Simulation summary

According to DFT-r2SCAN, MnB2 in P6/mmm (-2.4% biaxial strain in the (11-20) plane) (remark: not the ground state; doubtful) has a strain energy E_s of 9.232 meV/atom and an average in-plane normal stress (+ tensile, − compressive) of -7.994 GPa.

According to Stillinger-Weber (force field), CdHgZn2Te4 in R3m (+0.75% biaxial strain in the (0001) plane) has a strain energy E_s of 0.981 meV/atom and an average in-plane normal stress (+ tensile, − compressive) of 0.674 GPa.

At the DFT-r2SCAN level, BaSrZr2O6 in Imm2 shows a V/N of 14.4 Å3/atom.

At the DFT-PBE level, intermetallic AlCu in R3̄m, #166 (+1.5% uniaxial strain along [0001], other dimensions held) shows a mean nearest-neighbour distance of 2.638 Å, a minimum distance from Al to its nearest neighbors of 2.638 Å and a longest center-to-vertex distance in the Al coordination polyhedron of 2.781 Å.

According to MACE-MPA-0 (machine-learned potential), indium lead telluride (InPb₄Te₅) in I4/mmm, #139 (-3% uniaxial strain along [100]) has a V/N of 34.3 Å3/atom.

At the PET-OMat-S (machine-learned potential) level, Ag4 P1 Sb1 Sr1 in R3m, #160 (-1% biaxial strain in the (0001) plane) shows a V/N of 21.9 Å3/atom.

At the DFT-r2SCAN level, lithium niobium sulfide (LiNbS₃) in R3c, #161 (-4.5% biaxial strain in the (0001) plane, other dimensions held) shows a mean nearest-neighbour distance of 2.323 Å, a minimum distance from Nb to its nearest neighbors of 2.298 Å and a longest center-to-vertex distance in the Nb coordination polyhedron of 2.298 Å.

According to DFT-PBE, intermetallic Fe₄Ni in C2/m, #12 (+3% biaxial strain in the (100) plane, other dimensions held) has a calculated band gap E_g of 0.00 eV.

At the HSE06@PBE level, matlockite-type BaFCl in P4/nmm (at 1.5 GPa) shows a calculated band gap E_g of 6.82 eV.

At the PBEsol+U level, hafnium tin oxide (HfSn₃O₈) in C222, #21 shows an electron effective mass of 0.32 m_e.

According to B3PW91, S1 Se1 Sn1 in P2₁/m, #11 (+1.6% biaxial strain in the (100) plane) has a calculated band gap E_g of 1.68 eV. In experiments on S1 Se1 Sn1 (alloy, P-3m1), the band gap is 1.59 eV (nanostructure, diffuse reflectance).

At the MACE-MPA-0 (machine-learned potential) level, PdNi7Si8 in Pm shows a V/N of 12.4 Å3/atom.

At the DFT-PBEsol level, lutetium lanthanum iridium boride (LuLaIr₆B₄) in P6/mmm, #191 (+3% uniaxial strain along [0001]) shows a calculated band gap E_g of 0.00 eV.

At the DFT-PBE level, Ge2 Mn2 Si3 V4 in Ibam, #72 shows a largest atomic spin magnetic moment of 2.020 μ_B.

According to DFT-PBE, La2 Ni1 O6 Si1 in P4/mmm, #123 has a unit-cell edge length a of 3.786 Å, a lattice parameter c of 7.804 Å, a mass density of 6.837 g/cm^3 and a mean nearest-neighbour distance of 1.990 Å.

At the DFT-PBE level, intermetallic Mn₃Ir in P6₃/mmc, #194 (+4.5% uniaxial strain along [1-100]) shows a V/N of 11.9 Å3/atom.